ZnMg$_5$O$_6$ (P31m, trigonal); GGA-PBE; mean atomic volume 12.2 Å3/atom
NiPdGe (P4/nmm, tetragonal); GGA-PBE; mean atomic volume 13.9 Å3/atom
RhLaSb (P$\bar{6}$2m, hexagonal); GGA-PBEsol; mean atomic volume 22.3 Å3/atom
SnO$_2$ (P6$_2$22, hexagonal); rigid-ion Morse (force field); mean atomic volume 24.0 Å3/atom; vs experiment: SnO2 (P42/mnm): volume = 11.92 Å³/atom (diffraction)
NiAs-type MgTe (P63/mmc); DFT-LDA; mean atomic volume 25.9 Å3/atom; vs experiment: MgTe (P63mc): volume = 32.42 Å³/atom (diffraction)
Ag (C2/m); PET-MAD-S 1.6 (machine-learned potential); mean atomic volume 17.5 Å3/atom; vs experiment: Ag (Fm-3m): volume = 17.05 Å³/atom (293 K, diffraction)
AlB$_2$N$_3$ (Cmc2$_1$, orthorhombic); MACE-MPA-0+D3(BJ) (machine-learned potential); mean atomic volume 7.1 Å3/atom
Ag4Br3Cl (Pm-3m); DFT-LDA; mean atomic volume 21.6 Å3/atom
MoRu (P-6m2); SevenNet-0 (machine-learned potential); mean atomic volume 14.9 Å3/atom
ReMo$_3$S$_5$TeSe$_2$ (Pm, monoclinic); DFT-LDA; mean atomic volume 18.4 Å3/atom
WMo3N4 (P-6m2); PET-OMat-S (machine-learned potential); mean atomic volume 10.2 Å3/atom
MgY2NiCu (Cmmm); DFT-LDA; mean atomic volume 19.4 Å3/atom
Al$_2$PSb (Cm, monoclinic); PET-MAD-S 1.6 (machine-learned potential); mean atomic volume 24.6 Å3/atom
Ga$_2$AlIn$_5$Te$_8$ (C2, monoclinic); GGA-PBEsol; mean atomic volume 29.4 Å3/atom
GaInN$_2$ (P$\bar{4}$m2, tetragonal); DFT-LDA; mean atomic volume 13.1 Å3/atom
Co3Cu (I4/mmm); GGA-PBEsol; mean atomic volume 10.6 Å3/atom
half-Heusler ZnLiP; GGA-PBE; mean atomic volume 16.1 Å3/atom; vs experiment: volume = 16.08 Å³/atom (diffraction)
Ga4AlPAs4 (Imm2); r2SCAN meta-GGA; mean atomic volume 22.3 Å3/atom
Sc3Ga2B4Al3N12 (P3); MACE-MPA-0 (machine-learned potential); mean atomic volume 9.9 Å3/atom
SrMgHfTiO6 (Pmmm); RPBE; mean atomic volume 13.1 Å3/atom
half-Heusler LiInSn (F-43m); GGA-PBEsol; mean atomic volume 24.8 Å3/atom; vs experiment: volume = 24.80 Å³/atom (diffraction)
karrooite (MgTi2O5) (Cmcm); r2SCAN meta-GGA; mean atomic volume 11.4 Å3/atom; vs experiment: volume = 11.37 Å³/atom (diffraction)
In2AlGaS6 (R3); GGA-PBE; mean atomic volume 20.4 Å3/atom
SnO (Pmn2$_1$, orthorhombic); DFT-LDA (remark: doubtful: it relaxed to a cell whose proportions differ from the given one's by over 8%); mean atomic volume 16.9 Å3/atom; vs experiment: SnO (P4/nmm): volume = 17.48 Å³/atom (diffraction)
PbMg (Pmma, orthorhombic); PET-MAD-S 1.6 (machine-learned potential) (remark: doubtful); mean atomic volume 25.6 Å3/atom
Ga$_3$PAsSb (P3m1, trigonal); SevenNet-0 (machine-learned potential); mean atomic volume 24.5 Å3/atom
NbGe2 (I4/mmm); SevenNet-0 (machine-learned potential); mean atomic volume 16.9 Å3/atom
Pt$_3$Ru (Imm2, orthorhombic); SevenNet-0 (machine-learned potential); mean atomic volume 15.3 Å3/atom
Hf$_3$Si$_3$N$_8$ (Imm2, orthorhombic); DFT-LDA; mean atomic volume 10.9 Å3/atom
Nb4W2Ta3Mo (Amm2); r2SCAN meta-GGA; mean atomic volume 17.3 Å3/atom
Ga4Bi3Sb (I4mm); DFT-LDA; mean atomic volume 25.4 Å3/atom
MoWO$_6$ (P4cc, tetragonal); SevenNet-l3i5 (machine-learned potential); mean atomic volume 14.4 Å3/atom